{"formula": "Ti4RuAlC2", "sg": "P-6m2", "case": "on the lattice of Zr4RuAlC2", "xc": "DFT-LDA", "electronic density of states near the Fermi level (within about 0.2 eV) [states/eV per atom]": 0.729}
{"formula": "Ba2CuO3", "sg": "Immm", "case": "-0.8% biaxial strain in the (001) plane", "xc": "r2SCAN meta-GGA", "electronic density of states near the Fermi level (within about 0.2 eV) [states/eV per atom]": 0.116, "ΔE vs. the undeformed cell [meV atom⁻¹]": 1.303, "half-trace of the in-plane stress tensor (compression negative) [GPa]": -1.301}
{"formula": "CoPd5", "sg": "Cmmm", "case": "at 5 GPa", "xc": "LDA (VWN)", "electronic density of states near the Fermi level (within about 0.2 eV) [states/eV per atom]": 1.482, "spin polarisation of the electronic states near the Fermi level [%]": -51.72, "largest on-site spin moment [μ_B]": 2.114}
{"formula": "VH4", "sg": "C2/c", "case": "on the lattice of SnH4", "xc": "r2SCAN+rVV10", "electronic density of states near the Fermi level (within about 0.2 eV) [states/eV per atom]": 0.993, "spin polarisation of the electronic states near the Fermi level [%]": 100, "largest on-site spin moment [μ_B]": 1.106}
{"formula": "Hf3Zr3PtSb2", "sg": "P-62m", "case": "+2% biaxial strain in the (0001) plane", "xc": "optB88-vdW", "electronic density of states near the Fermi level (within about 0.2 eV) [states/eV per atom]": 0.582}
{"formula": "ZrOsCoGa", "sg": "F-43m", "case": "on the lattice of ZrFeCoGa", "xc": "r2SCAN meta-GGA", "electronic density of states near the Fermi level (within about 0.2 eV) [states/eV per atom]": 0.163, "⟨v_F⟩ [10⁵ m/s]": 2.263, "G_Hill [GPa]": 122.5, "Young's modulus (Voigt–Reuss–Hill average) [GPa]": 324.4, "elastic stiffness c11 [GPa]": 448.3, "elastic stiffness c12 [GPa]": 237.1}
{"formula": "ScVSb", "sg": "I4/mmm", "xc": "r2SCAN meta-GGA", "electronic density of states near the Fermi level (within about 0.2 eV) [states/eV per atom]": 0.800, "G_Hill [GPa]": 57.49, "Young's modulus (Voigt–Reuss–Hill average) [GPa]": 146.6, "elastic stiffness c11 [GPa]": 151.4, "elastic stiffness c12 [GPa]": 81.98, "elastic stiffness c13 [GPa]": 79.60}
{"formula": "TiNb4C4", "sg": "I4/m", "case": "-2% uniaxial strain along [110]", "xc": "HSE06 hybrid DFT", "electronic density of states near the Fermi level (within about 0.2 eV) [states/eV per atom]": 0.312}
{"formula": "A15 Ti3Ir", "sg": "Pm-3n", "case": "+2.25% uniaxial strain along [110], other dimensions held", "xc": "revTPSS", "remark": "doubtful: the cells may differ in a second way, such as a distortion that only some of them made, so their differences needn't come from the stated change", "electronic density of states near the Fermi level (within about 0.2 eV) [states/eV per atom]": 1.330}
{"formula": "Cr3FeAl4", "sg": "P4/mmm", "xc": "DFT (PBEsol)", "remark": "not the ground state", "electronic density of states near the Fermi level (within about 0.2 eV) [states/eV per atom]": 0.794, "spin polarisation of the electronic states near the Fermi level [%]": -34.64, "largest on-site spin moment [μ_B]": 2.431}
{"formula": "zvyagintsevite (Pd3Pb)", "xc": "v2-sregTM", "electronic density of states near the Fermi level (within about 0.2 eV) [states/eV per atom]": 0.357, "⟨v_F⟩ [10⁵ m/s]": 2.210}
{"formula": "Nb7Cu", "sg": "I4/mmm", "case": "+5.4% shear strain between [001] and [100]", "xc": "BEEF-vdW", "electronic density of states near the Fermi level (within about 0.2 eV) [states/eV per atom]": 1.078}
{"formula": "MnFe3Co3", "sg": "Fmm2", "case": "+2.4% uniaxial strain along [010], other dimensions held", "xc": "DFT (PBEsol)", "electronic density of states near the Fermi level (within about 0.2 eV) [states/eV per atom]": 1.136, "spin polarisation of the electronic states near the Fermi level [%]": -19.07, "largest on-site spin moment [μ_B]": 2.618, "ΔE vs. the undeformed cell [meV atom⁻¹]": 6.893, "uniaxial stress (tension positive) [GPa]": 8.658}
{"formula": "L10 NiPt", "sg": "P4/mmm", "case": "-1.2% biaxial strain in the (100) plane", "xc": "HSE06 hybrid DFT", "electronic density of states near the Fermi level (within about 0.2 eV) [states/eV per atom]": 0.362, "spin polarisation of the electronic states near the Fermi level [%]": -40.13, "largest on-site spin moment [μ_B]": 1.272, "ΔE vs. the undeformed cell [meV atom⁻¹]": 5.091, "half-trace of the in-plane stress tensor (compression negative) [GPa]": -5.085, "lab value": "unstrained Ni0.5Pt0.5 (alloy, Fm-3m): ordered moment 0.28 μB (for Ni, magnetic diffuse neutron scattering)"}
{"formula": "Ge2Si5C", "sg": "P3m1", "case": "at 6 GPa", "xc": "HSE06 hybrid DFT", "electronic density of states near the Fermi level (within about 0.2 eV) [states/eV per atom]": 0.055}
{"formula": "TaCr8", "sg": "I4/mmm", "xc": "v2-sregTM", "electronic density of states near the Fermi level (within about 0.2 eV) [states/eV per atom]": 0.593}